crystal; symmetry; method; volume [Å³/atom]; experiment
Tl2Ba2Pb3F12; C2/m, no. 12; r²SCAN; 20.2; -
TlBi; Pm-3m; HSE06; 30.2; -
Gd3Y2Pt2In; I-42m, no. 121; r²SCAN; 26.4; -
PbTaF7; P2_1, no. 4; r²SCAN; 17.9; -
Pd3Tl; Pm-3m, no. 221; GGA-PBE; 17.1; Pd3Tl (I4/mmm): volume = 16.11 Å³/atom (diffraction)
gamma-TiAl; P4/mmm; r²SCAN; 16.1; -
SnBr2F2; P4/mmm, no. 123; rev-vdW-DF2; 30.2; -
NiZnSb; F-43m, no. 216; r²SCAN; 17.0; -
cubic perovskite CsCaF3; Pm-3m, no. 221; r²SCAN; 18.4; -
Ir2BeB2; I4/mmm, no. 139; GGA-PBE; 10.1; -
LiSrBi; Pnma, no. 62; r2SCAN+rVV10; 28.6; -
ZrVGe; I4/mmm, no. 139; r2SCAN+rVV10; 17.0; -